HfZrNbN3 (P-3m1) by PET-OMat-S (machine-learned potential) (remark: without LO-TO splitting) -> highest Γ-point phonon frequency 525 1/cm
CoTiNi2Ge4 (Pm) by PET-OMat-S (machine-learned potential) -> Hill-averaged shear modulus GH 30.77 GPa, E_Hill 84.85 GPa
PbGa₂O₄ (Cc), +0.75% (001) biaxial strain by PBE -> strain energy Es 0.577 meV atom⁻¹, mean in-plane stress σ∥ (positive = tensile) 0.928 GPa
In₂BiF (P4/nmm), -2.4% (001) biaxial strain by PBE+D3 -> theoretical bandgap 0.0 eV
β-tin Si (I41/amd), +3% uniaxial strain along [110] by PBEsol -> wavenumber of the lowest-lying optical phonon at the Brillouin zone centre (negative if imaginary) 116.5 1/cm
NiFe (C2/m) by PBE -> a 8.333 angstrom, b lattice parameter 2.523 angstrom, cell parameter along the c axis 4.389 angstrom, mass density 8.375 g/cm^3, average nearest-neighbor distance 2.461 angstrom, β (conventional cell) 100.1 degrees; vs measured: NiFe (tetrataenite, P4/mmm): density = 8.275 g/cm³ (calculated from cell)
MgLi (Pm3̄m), in the unit cell of MgAg by LDA -> theoretical bandgap 0.0 eV
Pt₂GeSi (P2₁/m) by PET-OMat-S (machine-learned potential) -> Hill-averaged shear modulus GH 50.46 GPa, E_Hill 136.4 GPa
Sb2S2Te (I4/mmm) by PBE -> mean atomic volume 26 Å3/atom
ScTaPd₂Si₂ (R3m) by PET-OMat-S (machine-learned potential) (remark: without LO-TO splitting) -> highest Γ-point phonon frequency 302 1/cm
SiC (P3m1), [0001]–[11̄00] shear strain: +2.25% by GFN1-xTB (tight binding) -> strain energy Es 2.069 meV atom⁻¹, shearing stress 2.606 GPa
Sb2Te2Se, sheet by r²SCAN+D4 -> valence band maximum below the vacuum level 5.1 eV
wolframite-type GaTaO₄ (P2/c) by HSE06@PBE -> theoretical minimum vertical band gap 5.502 eV
WRe2 (Fmmm) by LDA -> near-Fermi-level density of states (DOS, window half-width ≈ 0.2 eV) 0.911 states/eV per atom, mean Fermi speed 6.755 10⁵ m/s
Ge₃Si₁₃ (Cm), +1.6% (001) biaxial strain by HSE06@PBE -> theoretical minimum vertical band gap 1.399 eV
FeSn₂ (Fmmm), uniaxial strain ∥ [001]: -1% by CHGNet 0.3.0 (machine-learned potential) -> mean atomic volume 19 Å3/atom; vs measured: unstrained FeSn2 (I4/mcm): volume = 18.97 Å³/atom (diffraction)